Formula; Symmetry; Case; Theory; Remark; Atomic volume [Å³ per atom]; lab value
ZrHf; No. 187; -1% isotropic strain within the (0001) plane; SevenNet-l3i5 (machine-learned potential); -; 23; -
AlGaSc2O6; No. 187; -; GGA-PBEsol; -; 11; -
cubic calcium hafnate; -; -; GGA-PBEsol; -; 14; -
Sn2Cu3Ag3; No. 6; +1.6% isotropic strain within the (001) plane; r2SCAN meta-GGA; -; 17; -
Zn2MgO3; No. 20; -; rigid-ion Morse (force field); -; 12; -
wurtzite cadmium telluride; No. 186; -; GGA-PBE; -; 36; CdTe (F-43m): volume 34.01 Å³/atom (diffraction)
YP; Fm-3m; -; rev-vdW-DF2; -; 23; volume 22.57 Å³/atom (diffraction)
MoRuHfN3; No. 107; -; SevenNet-0 (machine-learned potential); doubtful: it relaxed to a cell whose proportions differ from the given one's by over 8%; 11; -
Pb8S2Se3Te3; Pmm2; +1% uniaxial strain along [001]; SevenNet-l3i5 (machine-learned potential); -; 32; -
CsCl-type ruthenium aluminide; -; at a pressure of 6 GPa; PET-MAD-S 1.6 (machine-learned potential); -; 13; RuAl (Pm-3m) at ambient pressure: volume 13.39 Å³/atom (diffraction)
MoW2Si6; No. 12; -; MACE-MPA-0 (machine-learned potential); -; 14; -
Ti2Sr2Sb2OF2; No. 139; +0.5% isotropic strain within the (001) plane; PET-OMat-S (machine-learned potential); -; 20; -
NbZr2HfSi4; No. 25; -; LAK; -; 18; -
Li3Cd; Fm-3m; -1.5% uniaxial strain along [111]; PET-OMAD-S (machine-learned potential); -; 18; -
calcium carbonate; No. 62; uniaxially strained by +2% along [001]; PET-MAD-S 1.6 (machine-learned potential); -; 13; unstrained CaCO3 (Pnma): volume 12.53 Å³/atom (diffraction)
SnSi2O6; C2; -; rigid-ion Morse (force field); -; 15; -
TaLiNCl; No. 187; -; PET-OMat-S (machine-learned potential); -; 13; -
WVGe2Si2; No. 123; +1% isotropic strain within the (001) plane; GGA-PBEsol; -; 14; -
TaNbMo4P6; Cm; -3% biaxial strain in the (100) plane; r2SCAN meta-GGA; -; 14; -
alpha-diplatinum silicide; -; -; SevenNet-l3i5 (machine-learned potential); doubtful; 16; volume 15.49 Å³/atom (diffraction)
PbZrBa2O6; No. 123; -0.5% isotropic strain within the (110) plane; GGA-PBE; -; 15; -
GaCuK2H6; No. 225; at a pressure of 3 GPa; revPBE; -; 11; -
In2Mg4SbAs; No. 123; -; revPBE; -; 24; -
Zr3HfSe8; No. 12; uniaxially strained by +2.4% along [100]; r2SCAN meta-GGA; -; 26; -
Zr3Sr2BaO9; No. 164; -; GGA-PBE; -; 15; -
Ni2FeTe4; No. 227; -; DFT-LDA; -; 21; -
cubic cadmium sulfide; No. 216; -; DFT-LDA; -; 24; volume 24.81 Å³/atom (diffraction)
TaZnN2; No. 187; -; WC; -; 11; -
OsHfSi; No. 189; uniaxially strained by -2.4% along [11-20]; r2SCAN meta-GGA; -; 15; -
FeB-type hafnium monosilicide; -; -; GGA-PBEsol; -; 17; volume 16.97 Å³/atom (diffraction)
SnGe4Se5; Cm; -2% biaxial strain in the (001) plane; DFT-LDA; -; 22; -
Mo2Se3Te; No. 156; uniaxially strained by +0.75% along [0001]; PBE+D3(BJ); -; 21; -